First-principles data

r2SCAN+rVV10 gives CsCrCl₃ in Pbcn a volume of 27 Å³ per atom. In experiments on CsCrCl3 (P63mc), the volume is 28.38 Å³/atom (diffraction).

r2SCAN predicts that GdB₉ in P4/mmm has a volume of 11 Å³ per atom.

r2SCAN gives RbBiO₃ in Pm3̄m a volume of 15 Å³ per atom.

r2SCAN gives CsGeSi4B in Ama2 a volume of 20 Å³ per atom.

r2SCAN+rVV10 gives TaI5 in P-1 a volume of 39 Å³ per atom.

r2SCAN predicts that UCoGa in P-62m has a volume of 17 Å³ per atom.

r2SCAN+U gives Mg₄Ni₂U₂O₁₁ in I4/mmm a volume of 12 Å³ per atom.

r2SCAN predicts that MnRuOs₃ in Pmma has a volume of 14 Å³ per atom.

r2SCAN gives CrH₂ in Pnma a volume of 7 Å³ per atom.

HSE06+D3 gives Hg2As2O3 in I213 a volume of 21 Å³ per atom.

HSE06 predicts that CaTiN₂ in P4/nmm has a volume of 13 Å³ per atom. In the lab, CaTiN2 (Pmmn) shows a volume of 13.41 Å³/atom (293 K, diffraction).

r2SCAN gives Cu₃Ru₇O₂₀ in Cmmm a volume of 10 Å³ per atom.

PBE gives LiCrC in F4̄3m a volume of 9 Å³ per atom.

r2SCAN gives LuAg₂In in Fm3̄m a volume of 20 Å³ per atom.

r2SCAN predicts that MnCrF₄ in C2/m has a volume of 13 Å³ per atom.

PBE0 predicts that elpasolite-type Cs₂AgInF₆ has a volume of 19 Å³ per atom.

r2SCAN gives Fe₄BP in P6̄ a volume of 10 Å³ per atom.

HSE06 predicts that KAlSiS4 in I-4 has a volume of 26 Å³ per atom.

r2SCAN+rVV10 predicts that CoCrO4 in Cmcm has a volume of 11 Å³ per atom. In the lab, it shows a volume of 11.92 Å³/atom (diffraction).

r2SCAN gives Hf₂Ni₂IrPt₃ in Cmmm a volume of 15 Å³ per atom.

r2SCAN predicts that AuTl in P6₃/mmc has a volume of 24 Å³ per atom.

r2SCAN+rVV10 predicts that Ba2HfP2S in P-3m1 has a volume of 27 Å³ per atom.

r2SCAN gives Co3PdH in Pm-3m a volume of 10 Å³ per atom.

r2SCAN predicts that Pd₂Sb in Pnma has a volume of 17 Å³ per atom.